Computed values

Hf5Ga2C3 in R-3m; DFT-PBEsol (remark: without LO-TO splitting); highest phonon wavenumber at q = 0 (without LO–TO splitting) 627 cm⁻¹
CsIF₆ in R-3, no. 148, +1% (10-10) biaxial strain; GW (G0W0@HSE06); theoretical bandgap 7.43 eV
NbSrNO₂ in P4mm, no. 99; GW (G0W0@PBE); theoretical minimum vertical band gap 3.252 eV [experimental value: NbSrNO2 (perovskite, I4/mcm): band gap 1.8 eV (powder, UV-vis diffuse reflectance spectroscopy)]
TiSi₃O₈ in P2/m, no. 10; DFT-r2SCAN (remark: without LO-TO splitting); highest phonon wavenumber at q = 0 (without LO–TO splitting) 953 cm⁻¹
SiSn in R-3m; DFT-PBEsol; V/N 26.6 Å3/atom
ordered HgTeSe₁.₅S₀.₅ in Cm, no. 8, +1.5% (001) biaxial strain; r²SCAN+D3(BJ); V/N 27.5 Å3/atom
Pt2Si in I4/mmm; AM05; V/N 15.2 Å3/atom [experimental value: volume 15.49 Å³/atom (diffraction)]
beta-WP₂, [010], [100] shear strain component = +6.75%; r²SCAN-L; mean density of states in a window of roughly ±0.2 eV centred on E_F 0.179 states/eV per atom
Cd₄ScZr₃ in I4mm, no. 107; OFR2; mean density of states in a window of roughly ±0.2 eV centred on E_F 0.550 states/eV per atom
ZnAl2Se4 in I-42m; PBEsol on HSE06 bands+SOC; one-third of the trace of the electron mobility tensor at room temperature 429.6 cm² V⁻¹ s⁻¹; electron mobility perpendicular to the c axis at room temperature 468.3 cm² V⁻¹ s⁻¹; electron mobility (∥ c, 300 K) 352.3 cm² V⁻¹ s⁻¹; isotropically averaged hole mobility (T = 300 K) 55.56 cm² V⁻¹ s⁻¹; 300 K ab-plane hole mobility μ_h 63.20 cm² V⁻¹ s⁻¹; μ_h (∥ c, 300 K) 40.28 cm² V⁻¹ s⁻¹
rutile PbO₂; SOGGA; V/N 14.1 Å3/atom [experimental value: volume 13.88 Å³/atom (diffraction)]
Ge2Sn3S4Se6 in P3m1; HSE06+D3(BJ); theoretical bandgap 0.64 eV
ScLa in P4/nmm; WC (remark: doubtful); mean Fermi speed 2.046 10⁵ m/s
AlMoB MAB phase; DFT-HSE06; V/N 11.4 Å3/atom [experimental value: volume 11.61 Å³/atom (diffraction)]
SrCa5P3At3 in Cm, at 1.5 GPa; DFT-PBEsol; V/N 29.3 Å3/atom
Y₃PS₂ in Immm, no. 71; DFT-r2SCAN; formation energy per atom -2.23 eV per atom